Computed values

At the DFT-r2SCAN level, KHg2ScTe4 in #12 shows an electronic dielectric constant of 8.86, a wavenumber of the softest optical phonon of 22 1/cm, an ω_max(Γ) with LO–TO splitting of 218 1/cm, a largest principal refractive index of 3.34 and a maximum principal value of the scandium Born effective charge tensor of 5.25 e.
According to DFT-r2SCAN, SiO2 in P21 has an electronic dielectric constant of 2.06. Experimentally, SiO2 (amorphous) has an electronic permittivity of 2.25.
According to DFT-PBEsol, KCa4(BO3)3 in #40 has an electronic dielectric constant of 3.23, a lowest zone-center optical phonon frequency of 39 1/cm and an ω_max(Γ) with LO–TO splitting of 1355 1/cm.
According to DFT-r2SCAN, LiRaBr3 in #140 has an electronic dielectric constant of 3.50.
At the DFT-r2SCAN level, Na3Li3Al2F12 in Ia-3d shows an electronic dielectric constant of 1.84, a lowest zone-center optical phonon frequency of 74 1/cm and an ω_max(Γ) with LO–TO splitting of 706 1/cm.
According to DFT-r2SCAN, Tl3CuSn2S6 in #173 has an electronic dielectric constant of 10.12, a wavenumber of the softest optical phonon of 23 1/cm, an ω_max(Γ) with LO–TO splitting of 310 1/cm, a largest principal refractive index of 3.23 and a mean Born dynamical charge on Sn of 4.71 e.
According to DFT-r2SCAN, RbCl5 in #194 has an electronic dielectric constant of 3.98.
According to DFT-r2SCAN, TiGeO4 in #119 has an electronic dielectric constant of 4.87, a lowest zone-center optical phonon frequency of 194 1/cm and an ω_max(Γ) with LO–TO splitting of 838 1/cm.
At the DFT-r2SCAN level, SrScHO2 in #123 shows an electronic dielectric constant of 4.26, a wavenumber of the softest optical phonon of 25 1/cm, an ω_max(Γ) with LO–TO splitting of 1839 1/cm, a largest principal refractive index of 2.09 and a maximum principal value of the scandium Born effective charge tensor of 4.48 e.
At the DFT-r2SCAN level, zirconium nitride chloride in #129 shows an electronic dielectric constant of 5.53, a lowest zone-center optical phonon frequency of -59 1/cm and an ω_max(Γ) with LO–TO splitting of 716 1/cm. In the lab, ZrNCl (R-3m) shows an electronic permittivity of 5 (in the basal plane, optical reflectivity).
According to DFT-r2SCAN, CuAl3As2Se2 in #115 has an electronic dielectric constant of 7.60, a lowest zone-center optical phonon frequency of 61 1/cm and an ω_max(Γ) with LO–TO splitting of 405 1/cm.
According to DFT-r2SCAN, tribarium tungstate in #148 has an electronic dielectric constant of 4.20, a lowest zone-center optical phonon frequency of 69 1/cm, an ω_max(Γ) with LO–TO splitting of 793 1/cm and an average frequency of the IR-active modes of 94 1/cm.
At the DFT-r2SCAN level, InHfNbN4 in Ima2 shows an electronic dielectric constant of 8.53, a lowest zone-center optical phonon frequency of 49 1/cm, an ω_max(Γ) with LO–TO splitting of 791 1/cm and an average frequency of the IR-active modes of 179 1/cm.
At the DFT-r2SCAN level, ZnGeTe5 in I-4 shows an electronic dielectric constant of 14.57.
According to DFT-r2SCAN, CsLuF4 in P21/c has an electronic dielectric constant of 2.18, a lowest zone-center optical phonon frequency of 15 1/cm and an ω_max(Γ) with LO–TO splitting of 557 1/cm.
At the DFT-r2SCAN level, RaHfS3 in #62 shows an electronic dielectric constant of 6.22.